Simulation summary

formula, symmetry, experiment, theory, average volume per atom [A^3/atom]
silicon(IV) selenide (SiSe2), No. 122, SiSe2 (Ibam): volume = 28.25 Å³/atom (diffraction), r2SCAN, 26.4
Sc3Ge2SbTe8, C2/m, -, r2SCAN, 30.3
Mg2NaBr5, No. 63, -, HSE06, 30.0
WCs2OF6, No. 8, -, HSE06, 20.2
K2LiAsO4, P21/c, -, PBEsol, 15.7
NaCuO2, Pmmn, NaCuO2 (C2/m): volume = 11.45 Å³/atom (diffraction), r2SCAN+U, 11.2
CaNa2SiS4, No. 18, -, HSE06, 21.9
BiAl4Cu2, No. 139, -, r2SCAN, 18.7
sulvanite-type copper vanadium telluride, -, -, r2SCAN+rVV10, 25.0
ZnRu2O4, Fd-3m, -, r2SCAN, 11.0
Bi7Cu2LiSb2, No. 160, -, r2SCAN+rVV10, 29.0
Zr3S4, Pm-3m, -, r2SCAN, 19.8
Zn6Ge5SiAs12, No. 5, -, r2SCAN, 22.4
Ga2Si2O7, C2/c, -, HSE06, 11.1
Si31C33, P3m1, -, r2SCAN, 10.2
Ga4HgP4Se, No. 160, -, r2SCAN, 21.7
Bi3TlTe2I6, No. 5, -, optB86b-vdW, 41.5
CaTiB2O6, No. 148, -, HSE06, 10.5
TbNdCa3Te2Se3, No. 160, -, r2SCAN+rVV10, 27.6
HfZnLuN3, No. 160, -, r2SCAN+rVV10, 12.4
Sn3RuS4, P63mc, -, r2SCAN, 25.5
ZnMg2BN3, No. 194, -, r2SCAN, 12.1
GaScCuF7, No. 2, -, r2SCAN+D4, 13.6
PrRe4B4, P42/n, -, r2SCAN, 13.1